Simulation summary

GaIn5N6 (#156), neutral vacancy on the N sublattice (site 2 of 6), 36-atom cell; DFT (PBE); average outward relaxation of the first-neighbor shell around the defect: -0.065 Å; maximum displacement of a host atom from its unrelaxed position: 0.098 Å
rutile VO2 (P42/mnm), (001) surface, 4.3 Å film; DFT (PBE); density of states N(E) averaged over approximately EF ± 0.2 eV: 0.353 states/eV per atom; spin polarization near the Fermi level: 98.71 %; largest local magnetic moment (spin contribution): 0.824 μB
Zr4PtZn (C2/m), (100) surface, 5.4 Å film; DFT (PBEsol); WF: 3.74 eV
L10 GaMn(110) surface (#123), 9.4 Å film; DFT-LDA; WF: 4.69 eV
Cu4SO3, free-standing 2D crystal; DFT (PBEsol); mean distance to the closest neighbouring atom: 1.959 Å; out-of-plane distance between the outermost atoms: 0.653 Å; lattice constant a: 5.618 Å; average distance from O to its 4 nearest neighbors: 1.978 Å; average distance from S to its 4 nearest neighbors: 2.124 Å
AlRu3YSi (#187); DFT (PBEsol); lattice constant a: 5.483 Å; unit cell dimension c: 3.721 Å
CrMo7N8 (#8), F on the N site (site 5 of 6), 1 in 16; DFT (PBE); density of states N(E) averaged over approximately EF ± 0.4 eV: 0.425 states/eV per atom; spin polarization near the Fermi level: -1.02 %; cell spin magnetic moment: 0.580 μB; largest local magnetic moment (spin contribution): 0.732 μB
ordered PbS0.2Se0.4Te0.4 (#160); RPBE; me*: 0.14 m_e
Al6Pt3Ir (#156), neutral vacancy on the Pt sublattice (site 2 of 3), 30-atom cell, from the pure elements; PET-OMAD-S (machine-learned potential); defect formation energy: 3.00 eV
Ru2NbTi(110) surface (#123), 8.7 Å film; DFT (PBE) (remark: doubtful); density of states N(E) averaged over approximately EF ± 0.2 eV: 0.792 states/eV per atom
FeCo(11-20) surface (#187), 8.6 Å film; r2SCAN meta-GGA (remark: doubtful); density of states N(E) averaged over approximately EF ± 0.2 eV: 2.139 states/eV per atom
TaInS2Se2 (#6), Ti on the In site, 1 in 4; PBE+D3(BJ); lattice constant a: 5.834 Å; b-axis length: 3.553 Å; unit cell dimension c: 6.404 Å; average nearest-neighbor distance at the 5-coordinate dopant site: 2.491 Å; per-atom volume change ΔV/V0: -5.392 %
Ni2PI (#8); DFT (PBE); closest atom–atom distance: 2.225 Å
HfTiCN (#160), neutral Hf-on-Ti antisite, 28-atom cell, from the pure elements; DFT (PBE); defect formation energy: -0.11 eV
3C-SiC (F-43m), Bi substituting for Si, 1 in 16; DFT (PBE) (remark: doubtful); cell spin magnetic moment: 0.405 μB; largest local magnetic moment (spin contribution): 0.019 μB
AlBN2, C on the N site (next to 2 B) in a sheet, 1 in 16; optB88-vdW; largest local magnetic moment (spin contribution): 0.660 μB
cadmium metastannate (CdSnO3), (0001)-oriented film, about 15 Å thick (on the ordered crystal's own axes), with Sr for the outermost Cd; HSE06@PBE; computed VBM–CBM gap: 3.23 eV
Na6PBi (#187), neutral vacancy on the Na sublattice (11-fold site), 24-atom cell; DFT (PBEsol); average outward relaxation of the first-neighbor shell around the defect: -0.105 Å; maximum displacement of a host atom from its unrelaxed position: 0.505 Å
ordered Zr0.5Ti0.5O2 (#119); HSEsol; computed Eg (direct): 3.872 eV; vs experimental value: Zr0.5Ti0.5O2 (alloy, Pbcn): band gap 3.65 eV (diffuse reflectance at room temperature)
Ga2Sc2Mg(100) surface (#127), 3.6 Å film; DFT-LDA (remark: doubtful: it includes the strain energy of another functional's geometry); E_surf: 1.55 J/m²
TaZrC2 (#166), Ti on the Ta site, 1 in 7; DFT (PBE); density of states N(E) averaged over approximately EF ± 0.4 eV: 0.277 states/eV per atom
NbTa2VO8 (#35), neutral Nb-on-Ta antisite (site 1 of 2), 24-atom cell; r2SCAN meta-GGA; density of states N(E) averaged over approximately EF ± 0.4 eV: 0.324 states/eV per atom; spin polarization near the Fermi level: 41.12 %; cell spin magnetic moment: 6.645 μB; largest local magnetic moment (spin contribution): 2.233 μB
AlAu2Mg (#194); EAM (force field); C11: 101.8 GPa; C12: 113.3 GPa; C13: 66.64 GPa; C33: 150.7 GPa; C44: 18.56 GPa
GaLiAsI (#160), neutral vacancy on the As sublattice, 28-atom cell, from the pure elements; DFT (PBE); defect formation energy: 2.69 eV
AuLaBaSi3 (#38), Bi on the Si site (site 1 of 6), 1 in 12; r2SCAN meta-GGA; lattice constant a: 4.339 Å; b-axis length: 9.325 Å; unit cell dimension c: 14.94 Å; average nearest-neighbor distance at the 3-coordinate dopant site: 2.793 Å; per-atom volume change ΔV/V0: 3.407 %
LaH3O3 (#176); DFT-LDA; computed VBM–CBM gap: 3.69 eV
Al2Ti (#141), neutral Ti-on-Al antisite (next to 8 Al and 4 Ti), 24-atom cell, Al-rich; PET-MAD-S 1.6 (machine-learned potential); defect formation energy: 1.93 eV
PdTaNbS6 (Cm), sheet, 2 layers; rev-vdW-DF2; density of states N(E) averaged over approximately EF ± 0.2 eV: 0.158 states/eV per atom
In3GaPSb3 (Pmm2), neutral Sb vacancy (site 2 of 3), 32-atom cell; DFT (PBE); average outward relaxation of the first-neighbor shell around the defect: -0.188 Å; maximum displacement of a host atom from its unrelaxed position: 0.716 Å
InAl2P2As (P3m1), (11-20) surface, 8.0 Å film; PBE0@PBE; ionization potential: 6.27 eV
α-calcium fluoride(110) surface, 9.4 Å film; DFT (PBEsol) (remark: doubtful: it includes the strain energy of another functional's geometry); E_surf: 0.64 J/m²; vs experimental value: CaF2 (Fm-3m): surface energy 0.45 J/m² (298 K)
ω-zirconium (#191), neutral C interstitial, 36-atom cell, from the pure elements; PET-OMAD-S (machine-learned potential); defect formation energy: -1.38 eV